Simulation summary

Within r²SCAN+rVV10, Pb3SeO6 (Cmcm) (at 6 GPa) (remark: doubtful) is found to have a mh* (harmonic average over directions) of 1.995 m0. Al1 In2 Sb3 (Cm) (Cm-ordered, unlike-pair fraction 39%) was studied in rev-vdW-DF2, where its energy measured from that of the Cm ordering with an unlike-pair fraction of 44% equals -3.003 meV per atom. Within DFT-PBEsol, Ga1 In2 Sb3 (I4̄m2) (remark: without LO-TO splitting) is found to have a maximum zone-center phonon frequency (no LO-TO splitting) of 201 cm-1. Within DFT-PBE, Co1 Ni3 Si4 (Pm) is found to have a minimum first-shell distance around Ni of 2.276 Å and a first-shell Ni bond distance (max.) of 2.723 Å. Within r²SCAN+rVV10, rh-diindium trioxide is found to have an average volume per atom of 12.7 Å³/atom. When it is measured, the volume is 12.61 Å³/atom (diffraction). In1 N4 Sc1 Y2 (R3̄m) was studied in DFT-PBEsol, where its average volume per atom equals 13.1 Å³/atom. Ce2 S1 Te1 (P4/mmm) was studied in PET-OMat-S (machine-learned potential), where its Voigt–Reuss–Hill shear modulus equals 27.79 GPa, its VRH-averaged elastic modulus E equals 69.38 GPa, its C11 equals 84.85 GPa, its C12 equals 58.05 GPa, its C13 equals -3.54 GPa and its C33 equals 142.1 GPa. Cd1 Fe1 Ni1 Zn1 (Pmm2) ((001) plane strained biaxially by +2.4%, remaining dimensions unchanged) was studied in DFT-PBE, where its density of states N(E) averaged over approximately EF ± 0.2 eV equals 0.683 states/eV per atom, its mean Fermi speed equals 3.161 10⁵ m/s, its DOS spin polarization near EF equals -53.97 %, its maximum local spin moment equals 2.751 μB and its direction-averaged in-plane stress σip (positive for tension) equals 5.295 GPa. Within DFT-PBEsol, Nb1 P4 (P4/mmm) is found to have a density of states N(E) averaged over approximately EF ± 0.4 eV of 0.383 states/eV per atom. N8 Pb1 Si5 (R3̄m) was studied in DFT-PBEsol, where its C13 equals 101.3 GPa, its C33 equals 524.8 GPa, its C44 equals 178.1 GPa, its polycrystalline Poisson's ratio ν (Hill average) equals 0.200, its longitudinal wave velocity of the polycrystalline aggregate equals 9.309 km s⁻¹ and its polycrystalline transverse sound velocity equals 5.698 km s⁻¹. Mo1 Re1 S2 Te2 (Imm2) ((010) in-plane biaxial strain of +1%) was studied in DFT-PBEsol, where its average volume per atom equals 21.6 Å³/atom. TiO₂ (titanium(IV) oxide) (Fd3̄m) ((001) in-plane biaxial strain of +0.75%) was studied in GFN1-xTB (tight binding), where its E_strained − E_unstrained equals 0.421 meV per atom and its direction-averaged in-plane stress σip (positive for tension) equals 0.426 GPa. Mo2Fe2N (P4/mmm) was studied in DFT-PBE, where its density of states N(E) averaged over approximately EF ± 0.2 eV equals 0.916 states/eV per atom, its DOS spin polarization near EF equals 27.92 % and its maximum local spin moment equals 0.578 μB. Within DFT-r2SCAN, Ba3 O8 Sr1 Ti2 (Amm2) is found to have an average volume per atom of 14.9 Å³/atom. Within DFT-PBEsol, O1 S1 Sr2 (R3̄m) (remark: doubtful) is found to have a ΔEf of -2.41 eV atom⁻¹. B1 In1 N2 (P6̄m2) was studied in r²SCAN+rVV10, where its average volume per atom equals 14.1 Å³/atom. Ba3 O9 Sn1 Ti2 (Pmm2) (uniaxial [100] strain of +1.6%) was studied in DFT-HSE06, where its theoretical band-gap energy equals 3.30 eV. 3R-tungsten(IV) selenide was studied in GFN1-xTB (tight binding) (remark: doubtful: it relaxed to a cell whose proportions differ from the given one's by over 8%), where its average volume per atom equals 18.7 Å³/atom. Measurements on WSe2 (P63/mmc) find a volume of 20.15 Å³/atom (diffraction). Zn₂SiO₄ (zinc orthosilicate) (I4̄2d) (uniaxial ε_[001] = +3.6%, ε⊥ = 0) was studied in DFT-PBE, where its E_strained − E_unstrained equals 7.615 meV per atom and its applied uniaxial stress (σ > 0 for tension) equals 5.548 GPa. Al1 As3 Ga2 (Imm2) ((001) plane strained biaxially by +1.6%, remaining dimensions unchanged) was studied in PET-OMat-S (machine-learned potential), where its E_strained − E_unstrained equals 5.211 meV per atom and its direction-averaged in-plane stress σip (positive for tension) equals 2.132 GPa. C1 N1 Ti1 W1 (R3m) was studied in DFT-PBEsol, where its ΔEf equals -0.80 eV atom⁻¹. Within PET-OMat-S (machine-learned potential), Ag1 Al1 Cu1 Pt1 (Pmmm) is found to have an average volume per atom of 14.7 Å³/atom. Mo1 Ru1 V2 (Fm3̄m) (at a pressure of 1.5 GPa) was studied in DFT-PBEsol (remark: doubtful), where its mean Fermi speed equals 3.137 10⁵ m/s. Ga1 In1 N1 Sb1 (Pmm2) was studied in DFT-PBE, where its frequency of the lowest Γ-point optical mode (negative values denote imaginary frequencies) equals 77.47 cm-1. Within DFT (LDA), rock-salt germanium carbide (Fm3̄m) is found to have an average volume per atom of 9.9 Å³/atom. Ge1 Si2 Sn1 (P3m1) was studied in DFT-PBE, where its ΔEf equals 0.15 eV atom⁻¹. CsAgO (I4/mmm) was studied in HSE06@PBE, where its theoretical band-gap energy equals 2.96 eV. Within DFT (LDA), Ag1 N1 Sn1 (P6₃mc) (remark: without LO-TO splitting) is found to have a maximum zone-center phonon frequency (no LO-TO splitting) of 470 cm-1. Ni1 Pd1 Pt2 (Pmmm) (uniaxial [010] strain of -1.2%) was studied in EAM (force field), where its average volume per atom equals 13.8 Å³/atom. Within DFT-PBEsol, MgSn2O5 (Cmcm) (+2% uniaxial strain along [010], other dimensions held) is found to have a mean nearest-neighbor separation of 2.036 Å, a minimum first-shell distance around O of 1.998 Å and a first-shell O bond distance (max.) of 2.253 Å. Within RPBE, NiB (P63/mmc) (+3% biaxial strain in the (0001) plane) is found to have an average volume per atom of 9.0 Å³/atom. As measured, unstrained NiB (Cmcm) has a volume of 8.02 Å³/atom (diffraction). α-GeTe (R3m) (+1.5% uniaxial strain along [11-20], other dimensions held) was studied in DFT (LDA), where its frequency of the lowest Γ-point optical mode (negative values denote imaginary frequencies) equals 74.38 cm-1.